compound & space group & system & measured & theory & remark & result \\
\hline
WRu2Zn & P4/mmm & - & - & HSE12 & - & Debye temperature from elastic wave velocities 408.1 K \\
CsMoSO$_{6}$ & #149 & - & - & SCAN & - & net magnetization 0.11 μ_B/atom \\
FePdP & #129 & - & - & rVV10 & - & transverse acoustic velocity v$_{T}$ in polycrystalline form 2.363 km/s; Debye temperature from elastic wave velocities 335.5 K \\
MoCr$_{2}$C & #63 & - & - & PET-OMat-S (machine-learned potential) & - & formation energy per atom -0.08 eV per atom \\
YAu3O6 & C2/m & - & - & DFT-r2SCAN & - & volumetric mass density 9.117 g/cc; average nearest-neighbour interatomic distance 2.021 Å; cell parameter a 10.04 Å; cell parameter along the b axis 6.875 Å; lattice parameter c 4.102 Å; conventional unit cell angle β 93.43 ° \\
CaRuPb2O6 & R-3 & R-3 order with 57% unlike pairs & - & DFT-PBEsol & doubtful & V/N 13.5 Å3/atom \\
barium zirconium selenide (BaZrSe$_{3}$) & #140 & - & - & DFT-r2SCAN & doubtful: two programs disagree under PBEsol & G$_{VRH}$ 28.14 GPa; isotropic Young's modulus in the Voigt–Reuss–Hill (VRH) scheme 73.51 GPa; elastic constant C$_{44}$ 19.35 GPa; ν$_{H}$ 0.306; longitudinal wave speed c$_{L}$ in a polycrystal 4.307 km/s; transverse acoustic velocity v$_{T}$ in polycrystalline form 2.276 km/s \\
NaCuCdS2 & P3m1 & at 6 GPa & - & PET-MAD-S 1.6 (machine-learned potential) & - & V/N 18.0 Å3/atom \\
Mg2SnSiN4 & I-4 & - & - & PBEsol+D3(BJ) & - & computed energy gap 2.31 eV \\
indium pyrosilicate (In$_{2}$Si$_{2}$O$_{7}$) & #11 & - & - & DFT-r2SCAN & - & effective mass of electrons 0.35 mₑ \\
LaCsSe$_{2}$ & #166 & - & - & HISS & - & V/N 36.1 Å3/atom \\
LiAgIn2Se4 & I-4 & - & - & PET-MAD-S 1.6 (machine-learned potential) & - & V/N 27.1 Å3/atom \\
K$_{4}$CdAs$_{2}$ & #166 & - & - & LAK & - & effective mass of electrons 0.26 mₑ \\
C$_{5}$N$_{4}$ & #161 & +6.75% shear strain between [1-100] and [11-20] & - & mBJ & doubtful & harmonic average of the effective mass of holes over crystal directions 3.266 mₑ \\
CoPtV2Si4 & Pm & - & - & DFT-PBEsol & - & electronic DOS in a window of about ±0.2 eV centered on the Fermi energy 0.496 states/eV per atom; DOS spin polarization near E$_{F}$ 5.46 %; largest atomic spin magnetic moment 0.266 Bohr magnetons \\
Hf2MoMn3 & R-3m & - & - & optB86b-vdW & - & electronic DOS in a window of about ±0.2 eV centered on the Fermi energy 0.894 states/eV per atom; DOS spin polarization near E$_{F}$ 29.64 %; largest atomic spin magnetic moment 1.095 Bohr magnetons \\
Zr4SnC2Sb & P-6m2 & - & - & PET-OMat-S (machine-learned potential) & - & G$_{VRH}$ 69.46 GPa; isotropic Young's modulus in the Voigt–Reuss–Hill (VRH) scheme 176.3 GPa; elastic constant C$_{11}$ 205.9 GPa; elastic constant C$_{12}$ 81.95 GPa; elastic constant C$_{13}$ 89.15 GPa; elastic constant C$_{33}$ 213.5 GPa \\
TaPt$_{4}$Se$_{8}$Te$_{2}$ & #156 & - & - & PET-OMat-S (machine-learned potential) & doubtful: it includes the strain energy of another functional's geometry & formation energy per atom -0.40 eV per atom \\
zirconium disulphide (ZrS$_{2}$) & #59 & - & ZrS2 (P-3m1): formation enthalpy -573 kJ/mol, or -1.98 eV/atom (powder, assessed value from the OECD NEA thermochemical review) & DFT (LDA) & doubtful: it includes the strain energy of another functional's geometry & formation energy per atom -1.55 eV per atom \\
NaGaTe2 & I4/mcm & on the lattice of InGaTe2 & - & DFT-PBEsol & - & G$_{VRH}$ 7.39 GPa; isotropic Young's modulus in the Voigt–Reuss–Hill (VRH) scheme 19.92 GPa; elastic constant C$_{11}$ 24.96 GPa; elastic constant C$_{12}$ 23.43 GPa; elastic constant C$_{13}$ 9.00 GPa; elastic constant C$_{33}$ 68.77 GPa \\
VWO$_{5}$ & #15 & - & - & DFT-r2SCAN & - & ⟨d⟩ from the V site to its 5 NNs 2.054 Å \\
Hf$_{2}$CoNiSi$_{2}$Ge$_{2}$ & #6 & Pm order with 50% unlike pairs & - & DFT-r2SCAN & - & cell parameter a 5.266 Å; cell parameter along the b axis 3.861 Å; lattice parameter c 6.251 Å; volumetric mass density 9.691 g/cc; average nearest-neighbour interatomic distance 2.455 Å \\
Ba$_{2}$HfTaO$_{6}$ & #123 & +1% biaxial strain in the (110) plane & - & DFT-r2SCAN & - & cell parameter a 5.852 Å; lattice parameter c 4.171 Å; volumetric mass density 8.489 g/cc; average nearest-neighbour interatomic distance 2.228 Å; shortest center-to-vertex distance in the O coordination polyhedron 2.020 Å; longest center-to-vertex distance in the O coordination polyhedron 2.114 Å \\
ordered Ga$_{0.5}$Al$_{0.5}$P$_{0.25}$As$_{0.75}$ & #156 & +2% uniaxial strain along [0001], other dimensions held & - & DFT-HSE06 & - & average nearest-neighbour interatomic distance 2.440 Å; shortest center-to-vertex distance in the P coordination polyhedron 2.413 Å; longest center-to-vertex distance in the P coordination polyhedron 2.420 Å \\